First-principles data

formula	space group	system	theory	remark	result	measured
B3AlN2As2	Pm	-	PET-MAD-S 1.6 (machine-learned potential)	-	lowest optical phonon at the zone centre (negative if imaginary) -274.0 cm⁻¹	-
Zr6FeBi2	P-62m, no. 189	-	GGA-PBEsol	-	lowest optical phonon at the zone centre (negative if imaginary) 72.13 cm⁻¹	-
C2H6Cl5TaTe	Cmc21	at 1 GPa	r²SCAN+D3(BJ)	-	lowest optical phonon at the zone centre (negative if imaginary) 12.71 cm⁻¹	-
Nb2CoSb	P2_1/m, no. 11	-	HSE	doubtful	lowest optical phonon at the zone centre (negative if imaginary) 84.35 cm⁻¹	-
NaScTe2	R-3m, no. 166	-	GGA-PBEsol	-	lowest optical phonon at the zone centre (negative if imaginary) 92.65 cm⁻¹	-
Ce4CuIn3	P4/mmm, no. 123	-	PET-OMat-S (machine-learned potential)	-	lowest optical phonon at the zone centre (negative if imaginary) 40.46 cm⁻¹	-
Mn8O	Fm-3m, no. 225	-	GGA-PBEsol	doubtful	lowest optical phonon at the zone centre (negative if imaginary) 132.6 cm⁻¹	-
Sr2GaSe4	P2_1/c, no. 14	-	PET-OMat-S (machine-learned potential)	-	lowest optical phonon at the zone centre (negative if imaginary) 21.69 cm⁻¹	-
BaCu2S2	I4/mmm	+3.6% shear strain between [001] and [100]	GGA-PBEsol	-	lowest optical phonon at the zone centre (negative if imaginary) 71.41 cm⁻¹	-
Ni2PdCuSn4	P-3m1, no. 164	-	GGA-PBEsol	-	lowest optical phonon at the zone centre (negative if imaginary) 78.58 cm⁻¹	-
YAuTe2	R-3m, no. 166	-	GGA-PBEsol	-	lowest optical phonon at the zone centre (negative if imaginary) -32.12 cm⁻¹	-
Co4Ni3	I4/mmm, no. 139	-	MACE-MPA-0 (machine-learned potential)	-	lowest optical phonon at the zone centre (negative if imaginary) 98.28 cm⁻¹	-
CoPt7	Fm-3m, no. 225	-	SevenNet-0 (machine-learned potential)	-	lowest optical phonon at the zone centre (negative if imaginary) 42.44 cm⁻¹	-
Hf4Fe3Zn	P4/mmm, no. 123	-	SevenNet-l3i5 (machine-learned potential)	-	lowest optical phonon at the zone centre (negative if imaginary) 29.75 cm⁻¹	-
ordered BeGeP1.5Sb0.5	C2, no. 5	-	PET-MAD-S 1.6 (machine-learned potential)	-	lowest optical phonon at the zone centre (negative if imaginary) 111.3 cm⁻¹	-
C18H16N2O4	P-1	at 1.5 GPa	PET-OMat-S+D3(BJ) (machine-learned potential)	-	lowest optical phonon at the zone centre (negative if imaginary) 52.91 cm⁻¹	-
SrAuP	I-4m2, no. 119	-	HSE	-	lowest optical phonon at the zone centre (negative if imaginary) 55.98 cm⁻¹	-
BaGe4O9	P321, no. 150	(11-20) biaxial strain, ε∥ = +1.6%, ε⊥ = 0	GGA-PBEsol	-	lowest optical phonon at the zone centre (negative if imaginary) 43.57 cm⁻¹; mean electronic relative permittivity 3.528; long-wavelength refractive index (mean over directions) 1.878	unstrained BaGe4O9 (P321): refractive index 1.797 (at 589 nm, in the basal plane, polarizing microscope)
Sc2OsAu	P4/mmm, no. 123	-	PET-OMat-S (machine-learned potential)	-	lowest optical phonon at the zone centre (negative if imaginary) 77.05 cm⁻¹	-
Bi2LaAlO6	P4/mmm, no. 123	-	SevenNet-0 (machine-learned potential)	-	lowest optical phonon at the zone centre (negative if imaginary) -303.0 cm⁻¹	-
CdAl2Te4	P-42m, no. 111	-	GGA-PBEsol	-	lowest optical phonon at the zone centre (negative if imaginary) 48.50 cm⁻¹; mean electronic relative permittivity 8.475; long-wavelength refractive index (mean over directions) 2.911	-
AlB2-type CrB2	P6/mmm	+3% biaxial strain in the (0001) plane, other dimensions held	PET-OMat-S (machine-learned potential)	-	lowest optical phonon at the zone centre (negative if imaginary) 386.5 cm⁻¹	-
NiAl3	Pmmm, no. 47	ε_biax = +0.8% in the (001) plane	vdW-DF	-	lowest optical phonon at the zone centre (negative if imaginary) 124.7 cm⁻¹	-
NiCo3Ag3Cu	P-4m2	-	PET-OMat-S (machine-learned potential)	-	lowest optical phonon at the zone centre (negative if imaginary) 85.38 cm⁻¹	-
matlockite-type CaFCl	-	ε_biax = -2.4% in the (001) plane	HSE	-	lowest optical phonon at the zone centre (negative if imaginary) 130.4 cm⁻¹	-
Hf3Pd	Pm-3n, no. 223	-	PET-OMat-S (machine-learned potential)	-	lowest optical phonon at the zone centre (negative if imaginary) 56.50 cm⁻¹	-
C16H15	P-1, no. 2	at 0.5 GPa	SevenNet-l3i5+D3(BJ) (machine-learned potential)	-	lowest optical phonon at the zone centre (negative if imaginary) 37.94 cm⁻¹	-
C7H3F2P	P2_1/m, no. 11	-	PET-MAD-S 1.6+D3(BJ) (machine-learned potential)	-	lowest optical phonon at the zone centre (negative if imaginary) 46.20 cm⁻¹	-
CaLaGa4	F-43m, no. 216	-	MACE-MPA-0 (machine-learned potential)	-	lowest optical phonon at the zone centre (negative if imaginary) 75.70 cm⁻¹	-
Fe6RuGe	P4/mmm	-	PET-OMat-S (machine-learned potential)	-	lowest optical phonon at the zone centre (negative if imaginary) 113.9 cm⁻¹	-
CdGeO3	R-3c, no. 167	at 5 GPa	GGA-PBEsol	-	lowest optical phonon at the zone centre (negative if imaginary) 78.86 cm⁻¹; mean electronic relative permittivity 5.034; long-wavelength refractive index (mean over directions) 2.244	-
RuBi2AlO6	R-3, no. 148	-	r²SCAN	-	lowest optical phonon at the zone centre (negative if imaginary) -811.0 cm⁻¹	-